Compound  Symmetry  Theory  Bulk modulus [GPa]  experiment
triclinic CuWO4  P-1  r2SCAN, Reuss's bound, as under hydrostatic pressure  87  bulk modulus = 139 GPa (triclinic cuproscheelite, high-pressure powder x-ray diffraction)
dolomite CaMg(CO3)2  R-3  DFT-PBEsol  95  bulk modulus = 94 GPa (dolomite)
C54 TiSi2  Fddd  r2SCAN+rVV10  152  bulk modulus = 148.9 GPa (single crystal, Hill average of Nakamura's measured elastic constants)
beta-gallium sesquioxide  #12  PBE+D3  162  bulk modulus = 185 GPa (β, 298 K, Voigt average of measured single-crystal stiffnesses)
B2 thallium monobromide  -  r2SCANh  24  bulk modulus = 22.3 GPa (single crystal, 298 K, from single-crystal elastic constants)
rock-salt strontium monoselenide  #225  PBEsol, Reuss's bound at 300 K, on the crystal relaxed again in that  43  bulk modulus = 45 GPa (powder, high-pressure X-ray diffraction)
Bi5CsTi3  #191  rev-vdW-DF2, Reuss's bound, as under hydrostatic pressure  22  -
B1 zirconium(III) nitride  -  optB88-vdW  255  bulk modulus = 248 GPa
tetragonal barium tungsten oxide  -  PBE0  60  bulk modulus = 52 GPa (scheelite, 300 K, powder x-ray diffraction under pressure)
zinc-blende gallium monophosphide  -  rVV10  75  bulk modulus = 91.43 GPa
rock-salt HfN  Fm-3m  MS2  296  bulk modulus = 306 GPa (rock salt)
H2Mg7O16Si4  #5  DFT-r2SCAN  149  Mg1.75SiH0.5O4 (alloy, wadsleyite, Imma): bulk modulus = 153 GPa (single crystal, hydrous; K0' fixed at 4, single-crystal X-ray diffraction)
cubic barium metastannate  #221  PBE+D3  142  bulk modulus = 176 GPa (cubic perovskite, powder, 300 K, high-pressure synchrotron x-ray diffraction)
Ca2CuO3  Immm  vdW-DF-cx  121  -
dipotassium magnesium dicarbonate (K2Mg(CO3)2)  #166  AM05, Reuss's bound, as under hydrostatic pressure  40  bulk modulus = 57 GPa (single crystal, synchrotron single-crystal XRD in a diamond-anvil cell)
antifluorite dimagnesium stannide  -  r2SCAN0  49  bulk modulus = 41.3 GPa (single crystal, from measured single-crystal elastic constants)